First-principles data

With HSE06+D3, we obtain for Bi2Se2Te (R3m, no. 160) ((0001)-plane biaxial strain: +1%) a V/N of 31.0 Å³ per atom. When unstrained Bi2Se2Te (R-3m) is measured, the volume is 29.43 Å³/atom (diffraction).
Calculations on GaBiSe2Te (P3m1) (+0.8% biaxial strain in the (0001) plane) with mBEEF yield a near-Fermi-level density of states (DOS, window half-width ≈ 0.2 eV) of 0.045 states/eV per atom.
With r2SCAN+rVV10, we obtain for tin oxide (SnO) (Cmce, no. 64) a mh* (harmonic average over directions) of 0.827 m0.
Calculations on hafnium tin selenide (HfSnSe4) (P-1, no. 2) (P-1-ordered, unlike-pair fraction 50%) with r2SCAN+D3(BJ) yield a ΔE vs. C2/m order of -16.93 meV per atom.
With r2SCAN, we obtain for intermetallic LaCu2Ga2 (P4/nmm, no. 129) a lowest zone-centre optic mode frequency (negative when imaginary) of 43.41 cm^-1.
Calculations on Ag2HgSiS4 (Pmn21, no. 31) with HSE06 yield a calculated minimum direct band gap of 1.729 eV and a median of the optical transition energies of 6.797 eV.
Calculations on Pd3SeS5 (R3, no. 146) (+2% equibiaxial strain in (0001), other strain components zero) with HSE06+D3(BJ) yield a near-Fermi-level density of states (DOS, window half-width ≈ 0.2 eV) of 0.184 states/eV per atom.
Calculations on intermetallic Ag2NiAu (P4/mmm, no. 123) (pressure: 6 GPa) with PBEsol (remark: doubtful: the average over energy may be far from the value at the Fermi level itself, and can even change the other way) yield a near-Fermi-level density of states (DOS, window half-width ≈ 0.2 eV) of 0.590 states/eV per atom.
Calculations on Co2NiSiO4 (Fmm2, no. 42) with HSE06 yield a lattice constant a of 6.308 Å, a b-axis lattice constant of 6.293 Å, a unit-cell edge length c of 8.982 Å, a ρ of 5.004 g cm⁻³ and a mean NN distance of 1.762 Å.
With r2SCAN, we obtain for Ba3ZnN2O (P4/mmm, no. 123) an electron effective mass m* of 0.56 m0.
Calculations on magnesium platinum silicide (MgPt2Si2) (Cmcm, no. 63) (same cell size and shape as MgNi2Si2) with r2SCAN yield a mean NN distance of 2.342 Å and a mean distance between the platinum site and the 4 closest atoms of 2.324 Å.
With PET-OMat-S (machine-learned potential), we obtain for intermetallic NiAg2Cu5 (Pmmm, no. 47) a shear modulus (VRH average) of 41.44 GPa, an E_Hill of 112.4 GPa, a VRH Poisson's ratio of 0.356, a longitudinal sound speed in the polycrystalline material of 4.462 km s⁻¹, a transverse elastic wave velocity in the polycrystal of 2.111 km s⁻¹ and a Debye temperature ΘD from the average sound velocity of 299.1 K.
Calculations on intermetallic Co2CuAl (P4/mmm, no. 123) with PBEsol yield a V/N of 11.1 Å³ per atom.
Calculations on RuAsP (P2/m) with HSE06 yield a calculated energy band gap of 0.68 eV. As measured, RuAsP (phase not stated) has an optical gap of 0.8 eV (298 K, approximate, sintered powder, diffuse reflectance).
With r2SCAN+rVV10, we obtain for SrGe2I6 (C2/m, no. 12) ((001)-plane biaxial strain: +2%) a lattice constant a of 18.98 Å, a b-axis lattice constant of 4.467 Å, a unit-cell edge length c of 8.689 Å, a ρ of 4.581 g cm⁻³, a mean NN distance of 3.037 Å and a shortest bond length from I to its first coordination sphere of 2.966 Å.
Calculations on Sr2CaMgCu4P4 (C2/m) with PET-OMat-S (machine-learned potential) yield an E_form of -0.73 eV atom⁻¹.